Calculated properties

Task: estimate the DFT-PBE result for B2 CsCl (biaxially strained by +0.75% in the (001) plane) (remark: without LO-TO splitting).
Answer: maximum zone-center phonon frequency (no LO-TO splitting) 71 1/cm
In the lab, CsCl (Pm-3m) shows a highest zone-centre phonon of 101 cm⁻¹ (film, far-infrared transmission).

Q: What does DFT-PBE give for a free-standing 2D crystal of Sb2SeTe2 (isotropic in-plane strain of +1%) (remark: without LO-TO splitting)?
A: The maximum zone-center phonon frequency (no LO-TO splitting) is 176 1/cm.

Task: estimate the MACE-MPA-0+D3(BJ) (machine-learned potential) result for cubic VFeSb (remark: without LO-TO splitting).
Answer: maximum zone-center phonon frequency (no LO-TO splitting) 234 1/cm

Q: What does DFT (LDA) give for ThRh3 (space group Pm-3m) (remark: without LO-TO splitting)?
A: The maximum zone-center phonon frequency (no LO-TO splitting) is 184 1/cm.

Task: estimate the MACE-MPA-0 (machine-learned potential) result for tin strontium zirconium oxide (SnSrZr2O6) (space group Amm2) (remark: without LO-TO splitting).
Answer: maximum zone-center phonon frequency (no LO-TO splitting) 726 1/cm

Q: What does PET-MAD-S 1.6 (machine-learned potential) give for lithium niobium phosphide (LiNbP2) (space group R-3m) (remark: without LO-TO splitting)?
A: The maximum zone-center phonon frequency (no LO-TO splitting) is 365 1/cm.

Q: What does PET-OMAD-S (machine-learned potential) give for the W-Ti compound W4Ti (space group R-3m) (remark: without LO-TO splitting)?
A: The maximum zone-center phonon frequency (no LO-TO splitting) is 277 1/cm.

Task: estimate the PET-OMat-S (machine-learned potential) result for BiCuSeO (space group P4/nmm) (under 5 GPa) (remark: without LO-TO splitting).
Answer: maximum zone-center phonon frequency (no LO-TO splitting) 437 1/cm

Task: estimate the SevenNet-l3i5 (machine-learned potential) result for RuCoSi4 (space group R-3m) (remark: without LO-TO splitting).
Answer: maximum zone-center phonon frequency (no LO-TO splitting) 407 1/cm

Task: estimate the DFT-PBEsol result for potassium hydride (KH) (space group Fm-3m) (remark: without LO-TO splitting).
Answer: maximum zone-center phonon frequency (no LO-TO splitting) 482 1/cm

Task: estimate the DFT (LDA) result for magnesium lutetium oxide (MgLu2O4) (space group I4/mmm) (under 6 GPa) (remark: without LO-TO splitting).
Answer: maximum zone-center phonon frequency (no LO-TO splitting) 1012 1/cm

Q: What does DFT (LDA) give for Ge2Ga2Se5 (space group P-3m1) (remark: without LO-TO splitting)?
A: The maximum zone-center phonon frequency (no LO-TO splitting) is 233 1/cm.

Q: What does MACE-MPA-0 (machine-learned potential) give for the Ru-Rh compound Ru3Rh (space group P-6m2) (remark: without LO-TO splitting)?
A: The maximum zone-center phonon frequency (no LO-TO splitting) is 228 1/cm.

Q: What does MACE-MPA-0 (machine-learned potential) give for rubidium potassium lead chloride (RbKPb2Cl6) (space group P4/mmm) (remark: without LO-TO splitting)?
A: The maximum zone-center phonon frequency (no LO-TO splitting) is 262 1/cm.

Task: estimate the PET-OMAD-S (machine-learned potential) result for ZnGeN2 (space group R3m) (remark: without LO-TO splitting).
Answer: maximum zone-center phonon frequency (no LO-TO splitting) 761 1/cm
In experiments on ZnGeN2 (Pna21), the highest zone-centre phonon is 785.9 cm⁻¹ (single crystal, polarized micro-Raman).

Q: What does DFT-PBEsol give for the Th-Rh compound ThRh2 (space group P6_3/mmc) (under 4.5 GPa) (remark: without LO-TO splitting)?
A: The maximum zone-center phonon frequency (no LO-TO splitting) is 165 1/cm.

Q: What does PET-MAD-S 1.6 (machine-learned potential) give for TaNbN2 (space group Imm2) (remark: without LO-TO splitting)?
A: The maximum zone-center phonon frequency (no LO-TO splitting) is 624 1/cm.

Task: estimate the PET-OMat-S (machine-learned potential) result for the Ti-Mo-Co-Al compound TiMoCoAl (space group F-43m) (remark: without LO-TO splitting).
Answer: maximum zone-center phonon frequency (no LO-TO splitting) 327 1/cm

Task: estimate the PBE+D3(BJ) result for Ga2SeS (space group P-6m2) ((0001) plane strained biaxially by -1.5%, remaining dimensions unchanged) (remark: without LO-TO splitting).
Answer: maximum zone-center phonon frequency (no LO-TO splitting) 351 1/cm
Experiment gives unstrained GaSe0.5S0.5 (alloy, layered hexagonal, P63/mmc) a highest zone-centre phonon of 340 cm⁻¹ (Raman spectroscopy).

Task: estimate the SevenNet-0 (machine-learned potential) result for indium gallium aluminum selenide (In2GaAlSe6) (space group P-6m2) (remark: without LO-TO splitting).
Answer: maximum zone-center phonon frequency (no LO-TO splitting) 323 1/cm

Task: estimate the DFT-PBEsol result for magnesium tin lead bromide (MgSnPbBr6) (space group P312) (under 8 GPa) (remark: without LO-TO splitting).
Answer: maximum zone-center phonon frequency (no LO-TO splitting) 303 1/cm

Q: What does DFT-r2SCAN give for tin silicide (SnSi7) (space group Pm) (biaxially strained by +1.5% in the (100) plane) (remark: without LO-TO splitting)?
A: The maximum zone-center phonon frequency (no LO-TO splitting) is 492 1/cm.

Q: What does WC give for a free-standing 2D crystal of ZrNCl (remark: without LO-TO splitting)?
A: The maximum zone-center phonon frequency (no LO-TO splitting) is 654 1/cm.

Task: estimate the DFT-PBEsol result for B2PN (space group P-4m2) (-2.4% biaxial strain in the (001) plane, other dimensions held) (remark: without LO-TO splitting).
Answer: maximum zone-center phonon frequency (no LO-TO splitting) 952 1/cm